With PET-OMat-S (machine-learned potential), we obtain for Co5Pt3Ni2 [P4/mmm] a cell volume per atom of 12.4 Å³ per atom.

With CHGNet 0.3.0 (machine-learned potential), we obtain for tetragonal LiMg6GaO8 [P4/mmm, tetragonal] (under uniaxial strain of +1% in the [110] direction) a cell volume per atom of 9.6 Å³ per atom.

Calculations on rhombohedral MnSnCl6 [R3, rhombohedral] ((0001) plane strained biaxially by +3%) with rev-vdW-DF2 yield a cell volume per atom of 26.5 Å³ per atom.

Calculations on IrSi2 [Fm-3m] (+1.2% uniaxial strain along [001]) with PET-OMAD-S (machine-learned potential) yield a cell volume per atom of 15.2 Å³ per atom.

With DFT (PBEsol), we obtain for tetragonal TiZrCN [P4/mmm, tetragonal] (+3% uniaxial deformation along [100], cell otherwise fixed) a softest optical mode frequency at q = 0 (negative if unstable) of 211.0 cm-1.

With rigid-ion Morse (force field), we obtain for orthorhombic Mg5ZnO6 [Cmmm, orthorhombic] ((001) plane strained biaxially by -1%) a cell volume per atom of 9.3 Å³ per atom.

Calculations on tetragonal ordered FeS0.5Se0.5 [P4mm, tetragonal] with rVV10 (remark: doubtful; without LO-TO splitting) yield a highest optical phonon frequency at Γ of 388 cm-1.

Calculations on trigonal HfCo2Cu [P3m1, trigonal] with DFT (PBE) yield a total magnetic moment per atom of 0.82 μB per atom.

With r2SCAN meta-GGA, we obtain for NbWSi4 [Cmmm] a ΔEf of -0.37 eV/atom.

Calculations on wurtzite magnesium telluride ((0001) plane strained biaxially by +0.5%) with DFT (PBE) yield a cell volume per atom of 34.7 Å³ per atom. In the lab, unstrained MgTe (P63mc) shows a volume of 32.42 Å³/atom (diffraction).

With DFT (PBEsol), we obtain for hexagonal CaMg4Mn [P-6m2, hexagonal] (remark: doubtful: it includes the strain energy of another functional's geometry) a ΔEf of 0.28 eV/atom.

Calculations on α-Ga4GeO8 (at 12 gigapascals) with GFN1-xTB (tight binding) yield a cell volume per atom of 10.5 Å³ per atom. In the lab, Ga4GeO8 (C2/m) at ambient pressure shows a volume of 10.84 Å³/atom (diffraction).

With revPBE, we obtain for NaSnP [P4/nmm] an electronic density of states near the Fermi level (within about 0.2 eV) of 0.467 states/eV per atom.

Calculations on rhombohedral LuAl3O6 [R3, rhombohedral] with PBE+D3 yield a directional harmonic mean hole mass ⟨1/mh*⟩⁻¹ of 2.304 m_e.

With DFT (PBEsol), we obtain for trigonal CoAg2Al [P3m1, trigonal] (at 10 gigapascals) a cell parameter a of 2.742 angstrom, a c-axis length of 8.382 angstrom, a mass density of 9.179 g cm⁻³, an average nearest-neighbour interatomic distance of 2.511 angstrom, a shortest Co nearest-neighbour distance of 2.359 angstrom and a distance from cobalt to the furthest atom in its first coordination sphere of 2.742 angstrom.

With DFT (PBE), we obtain for Mg4SnSiO8 [P2/m] (at 6 GPa) a cell parameter a of 5.075 angstrom, a b of 2.943 angstrom, a c-axis length of 9.243 angstrom, a mass density of 4.481 g cm⁻³, an average nearest-neighbour interatomic distance of 1.939 angstrom and a shortest Mg nearest-neighbour distance of 1.964 angstrom.

Calculations on NaCl-type thallium bromide with MACE-MPA-0 (machine-learned potential) yield a cell volume per atom of 38.8 Å³ per atom. In experiments on TlBr (Pm-3m), the volume is 31.52 Å³/atom (diffraction).

With SevenNet-0 (machine-learned potential), we obtain for tetragonal NbRuCoAl [P4mm, tetragonal] (under uniaxial strain of -1% in the [001] direction) (remark: doubtful: it relaxed to a cell whose proportions differ from the given one's by over 8%) a softest optical mode frequency at q = 0 (negative if unstable) of 90.23 cm-1.

Calculations on orthorhombic ordered Zr0.5Ti0.5H [Pmmm, orthorhombic] ((010) plane strained biaxially by -2%) with DFT (PBE) yield a cell parameter a of 3.007 angstrom, a b of 3.209 angstrom, a c-axis length of 4.703 angstrom, a mass density of 5.162 g cm⁻³, an average nearest-neighbour interatomic distance of 1.911 angstrom and a shortest Ti nearest-neighbour distance of 1.872 angstrom.

With r²SCAN+D3(BJ), we obtain for chalcopyrite MgSiAs2 [I-42d] a calculated Eg^dir of 1.477 eV. When it is measured, the band gap is 1.83 eV.

Calculations on CdLaScO4 [I4mm] with r2SCAN meta-GGA yield a calculated energy band gap of 1.29 eV.

With PET-MAD-S 1.6 (machine-learned potential), we obtain for tetragonal In3AsSb2 [I-4m2, tetragonal] a softest optical mode frequency at q = 0 (negative if unstable) of 45.09 cm-1.

With rVV10, we obtain for hexagonal YPbAsI2 [P-6m2, hexagonal] (lattice parameters set to YPbPI2 values) a calculated energy band gap of 0.57 eV.

Calculations on tetragonal CuPbP2 [I-42d, tetragonal] with DFT (PBEsol) (remark: doubtful: it includes the strain energy of another functional's geometry) yield a ΔEf of 0.16 eV/atom.

Calculations on cubic Lu3PbS4 [Pm-3m, cubic] with SevenNet-0 (machine-learned potential) (remark: without LO-TO splitting) yield a highest optical phonon frequency at Γ of 235 cm-1.

Calculations on hexagonal CaReH9 [P6_3/mmc, hexagonal] with DFT (PBE) yield a cell volume per atom of 8.4 Å³ per atom.

Calculations on tetragonal ordered Mg0.25Cd0.25Zn0.5Te [P-4m2, tetragonal] with r2SCAN meta-GGA yield a calculated Eg^dir of 1.711 eV.

Calculations on omega-phase titanium with r2SCAN meta-GGA yield an electronic density of states near the Fermi level (within about 0.2 eV) of 0.793 states/eV per atom.

With r²SCAN+D3(BJ), we obtain for tetragonal Rb2CaH2Cl2 [P4/mmm, tetragonal] a cell parameter a of 4.555 angstrom, a mass density of 2.388 g cm⁻³ and an average nearest-neighbour interatomic distance of 2.677 angstrom.

With PET-OMat-S (machine-learned potential), we obtain for cubic Sr2MgIrO6 [Fm-3m, cubic] ((001) plane strained biaxially by -1.2%) (remark: not the ground state) a cell volume per atom of 12.5 Å³ per atom.

With HSE03, we obtain for orthorhombic GeHfO3 [Amm2, orthorhombic] (lattice parameters set to GeTiO3 values) a calculated energy band gap of 3.22 eV.

With HSE06 hybrid DFT, we obtain for monoclinic ordered Si0.5Ge2.5N4 [Pm, monoclinic] (under +2.25% shear between [010] and [001]) a calculated Eg^dir of 3.659 eV.